Simulation summary

According to PBEsol+U, SrNi₃ (R-3m, #166) has a volume per atom of 17.6 Å^3/atom. At the HSE06 level, ordered CuGaSe₀.₅Te₁.₅ (C2, #5) shows a volume per atom of 26.2 Å^3/atom. At the MACE-MPA-0 (machine-learned potential) level, WVGe (P4/nmm, #129) shows a volume per atom of 14.2 Å^3/atom. According to SevenNet-0 (machine-learned potential), Na₃PO₄ (tribasic sodium phosphate) (I-42m, #121) has a volume per atom of 14.0 Å^3/atom. According to optB88-vdW, rocksalt tin(II) sulfide (Fm-3m, #225) has a volume per atom of 26.0 Å^3/atom. Experiment gives it a volume of 24.39 Å³/atom (diffraction). At the SevenNet-0 (machine-learned potential) level, Na₃TiCo₂O₆ (C2/m, #12) shows a volume per atom of 10.8 Å^3/atom. According to PBEsol+D3(BJ), SnBr₂I₂ (C2/c, #15) (at a pressure of 4.5 GPa) has a volume per atom of 29.4 Å^3/atom. At the PET-MAD-S 1.6 (machine-learned potential) level, ordered Ir₃Si₀.₅Ge₀.₅ (I-42m, #121) (+1.5% strain applied along the [001] axis) shows a volume per atom of 14.1 Å^3/atom. At the HSEsol level, Hf2CoN (Cmcm) shows a volume per atom of 13.4 Å^3/atom. According to rVV10, Hg₂AsI₂ (P-1, #2) (at a pressure of 2 GPa) has a volume per atom of 31.6 Å^3/atom. According to HSE06, In5GaN6 (P31m) has a volume per atom of 14.7 Å^3/atom. At the OFR2 level, Ti₂W (Cmcm, #63) shows a volume per atom of 16.3 Å^3/atom. At the PBEsol level, BaLaAuGa (F-43m, #216) shows a volume per atom of 28.1 Å^3/atom. At the HSE06 level, Ag₂Cu₃Zn (P4/mmm, #123) shows a volume per atom of 14.3 Å^3/atom. According to r²SCAN+rVV10, HgF (mercury(I) fluoride) (I4/mmm, #139) has a volume per atom of 17.8 Å^3/atom. As measured, it has a volume of 18.25 Å³/atom (diffraction). According to r2SCAN, ordered Cs₁.₅K₀.₅PtH₂ (P-4m2, #115) has a volume per atom of 29.0 Å^3/atom. According to SCAN+rVV10, HfPtSi (F-43m) (at 10 GPa) has a volume per atom of 17.2 Å^3/atom. As measured, HfPtSi (Pnma) at ambient pressure has a volume of 15.91 Å³/atom (diffraction). At the rev-vdW-DF2 level, Li₂O (lithia) (P-3m1, #164) shows a volume per atom of 10.7 Å^3/atom. As measured, Li2O (Fm-3m) has a volume of 8.19 Å³/atom (diffraction). According to PBEsol, YAgS2 (P3m1) has a volume per atom of 22.3 Å^3/atom. According to PET-MAD-S 1.6 (machine-learned potential), Sc₅Y₃N₈ (R-3m, #166) has a volume per atom of 12.5 Å^3/atom. At the r2SCAN level, ordered CuAlS₀.₅Se₁.₅ (C2, #5) shows a volume per atom of 20.7 Å^3/atom. According to PBEsol, V2Mn3Al (Cmmm) (+0.8% uniaxial strain along [100]) (remark: doubtful) has a volume per atom of 11.7 Å^3/atom. According to r²SCAN+rVV10, NiAuAl₂ (R3m, #160) has a volume per atom of 14.6 Å^3/atom. At the HSE06 level, Ni₄Au (C2/m, #12) (remark: doubtful: the cell isn't fully relaxed) shows a volume per atom of 13.0 Å^3/atom. At the r2SCAN level, LaPdCuZn (R3m) (-2.4% biaxial strain in the (11-20) plane) shows a volume per atom of 19.5 Å^3/atom. According to MACE-MPA-0 (machine-learned potential), GeS2 (Pnnm) has a volume per atom of 22.4 Å^3/atom. In the lab, GeS2 (I-42d) shows a volume of 22.88 Å³/atom (diffraction). According to PBEsol, V₅Ru (Cmmm, #65) has a volume per atom of 12.9 Å^3/atom. At the LDA level, MgGa₂ (R-3m, #166) shows a volume per atom of 20.3 Å^3/atom. As measured, MgGa2 (P63/mmc) has a volume of 19.01 Å³/atom (diffraction). At the r2SCAN level, LiSr2CuBi2 (P-6m2) shows a volume per atom of 28.4 Å^3/atom. At the HSE06 level, ThSi2-type YSi2 (I41/amd) (+3% biaxial strain in the (110) plane) shows a volume per atom of 20.0 Å^3/atom. In the lab, unstrained YSi2 (P6/mmm) shows a volume of 17.71 Å³/atom (diffraction). At the PBEsol level, ScCd₃AlO₆ (R3m, #160) shows a volume per atom of 13.2 Å^3/atom. According to r2SCAN, TiZn2Sn (P4/mmm) has a volume per atom of 16.6 Å^3/atom.